Computed values

| Formula | Symmetry | Method | Volume [A^3/atom] | experiment |
|---|---|---|---|---|
| Mg3Zn12SiTe16 | #119 | DFT (r2SCAN) | 30.0 | - |
| Zn2SnS4 (zinc tin sulfide) | #82 | DFT (r2SCAN) | 22.4 | - |
| Zn8Ta15MoN32 (zinc tantalum molybdenum nitride) | #1 | DFT (r2SCAN) | 11.9 | - |
| NaSnN (sodium tin nitride) | #186 | HSE06+D3 | 16.4 | volume = 17.44 Å³/atom (220 K, diffraction) |
| Zn3In2F8 (zinc indium fluoride) | #12 | r²SCAN+rVV10 | 16.5 | - |
| Ho6NiBi2 | P-62m | DFT (r2SCAN) | 27.1 | - |
| Sr2AuBi | Fm-3m | r²SCAN+rVV10 | 31.0 | - |
| Mg40Zn7SnN32 | Imm2 | r²SCANh | 12.2 | - |